Calculated properties

| Crystal | Space group | Case | experiment | Method | Remark | Result |
|---|---|---|---|---|---|---|
| Sn2GeSi | C2 | +1.2% uniaxial strain along [100] | - | r²SCAN | without LO-TO splitting | maximum zone-center phonon frequency (no LO-TO splitting) 426 cm-1 |
| LaNi₃Zn₂ | Cmmm, No. 65 | - | - | r²SCAN+rVV10 | - | DOS within ~0.2 eV of EF 0.603 states/eV per atom |
| Sb₂OSe₂ | C2/m, No. 12 | - | - | r²SCAN+D3(BJ) | - | CBM effective mass 0.35 m₀ |
| Cu₂NbAs₂ | P3̄m1, No. 164 | - | - | r²SCAN | without LO-TO splitting | maximum zone-center phonon frequency (no LO-TO splitting) 228 cm-1 |
| Fr₂KBiH₂F₄ | I4/mmm, No. 139 | - | - | PET-MAD-S 1.6 (machine-learned potential) | - | ΔHf -1.89 eV/atom |
| Nb₂Ag | P4/nmm, No. 129 | - | - | HSE | - | ΔHf 0.14 eV/atom |
| FrRbAg₂Te₂ | P3̄m1, No. 164 | - | - | PET-MAD-S 1.6 (machine-learned potential) | - | ΔHf -0.75 eV/atom |
| chalcopyrite GaAlP₂ | - | ε_biax = -1.5% in the (001) plane | - | r²SCAN | - | V/N 20.0 Å³/atom |
| open-framework Si (Si24) | Cmcm, No. 63 | - | band gap = 1.29 eV (powder, optical absorption edge) | sX-LDA | - | computed band-gap energy 0.72 eV |
| CdZn₃Te₄ | R3m, No. 160 | uniaxial [112̄0] strain of +4.5% | - | HSE | - | computed band-gap energy 1.76 eV |
| BaMg₃O₄ | Cmmm, No. 65 | - | - | DD-r²SCANH | - | computed band-gap energy 4.88 eV |
| La₂NbAsO₈ | I4̄m2, No. 119 | +2% biaxial strain parallel to (100), zero out-of-plane strain | - | HSE | - | computed band-gap energy 5.88 eV |
| RbScTe₂ | P6₃/mmc, No. 194 | ε_biax = +0.8% in the (0001) plane | - | r²SCAN | - | lattice constant a 4.362 Å; unit-cell parameter c 16.83 Å; calculated density 4.618 g/cm^3; mean NN distance 3.143 Å; distance from scandium to the closest atom in its first coordination shell 2.980 Å; longest center-to-vertex distance in the Sc coordination polyhedron 2.980 Å |
| In₃Al₂AsSb₄ | R3m, No. 160 | - | - | r²SCAN | - | lattice constant a 4.465 Å; unit-cell parameter c 54.62 Å; calculated density 5.072 g/cm^3; mean NN distance 2.672 Å |
| ZrTaSn | P4/nmm, No. 129 | - | - | vdW-DF3-opt2 | doubtful: it includes the strain energy of another functional's geometry | ΔHf -0.34 eV/atom |
| HfRhSi₂ | Pmn2₁, No. 31 | with the lattice vectors of HfNiSi₂ | - | HSE | - | DOS within ~0.2 eV of EF 0.262 states/eV per atom |
| Mo3AsP2 | P-6m2 | - | - | mBEEF | - | DOS within ~0.2 eV of EF 0.383 states/eV per atom |
| InGa₄P₃Sb₂ | R3m, No. 160 | - | - | HISS | - | computed minimum direct band gap 0.456 eV; harmonic average of the effective mass of holes over crystal directions 0.183 m₀ |
| Na₂GeN₂ | I4/mmm, No. 139 | +1.5% biaxial strain parallel to (100), zero out-of-plane strain | - | SOGGA | - | strain energy Es 2.531 meV/atom; mean biaxial stress (tension positive) 1.754 GPa |
| MgPdGa | P-6m2 | - | - | GGA-PBEsol | - | lattice constant a 4.349 Å; unit-cell parameter c 2.959 Å; calculated density 6.866 g/cm^3; mean NN distance 2.646 Å |
| SnSi₇ | P3m1, No. 156 | ε_biax = +3.6% in the (0001) plane | - | GGA-PBEsol | - | DOS within ~0.2 eV of EF 0.091 states/eV per atom; strain energy Es 30.99 meV/atom; mean biaxial stress (tension positive) 6.052 GPa |
| LiAgB₂S₄ | I4̄, No. 82 | - | - | AFQMC | - | cohesive energy (E_coh) 4.240 eV/atom |
| Ta₄NiCo | I422, No. 97 | uniaxial [001] strain of +0.5% | - | GGA-PBEsol | - | computed band-gap energy 0.00 eV |
| Mg₃Ir₂PdIn₃ | P6̄2m, No. 189 | - | - | HSE | - | ΔHf -0.41 eV/atom |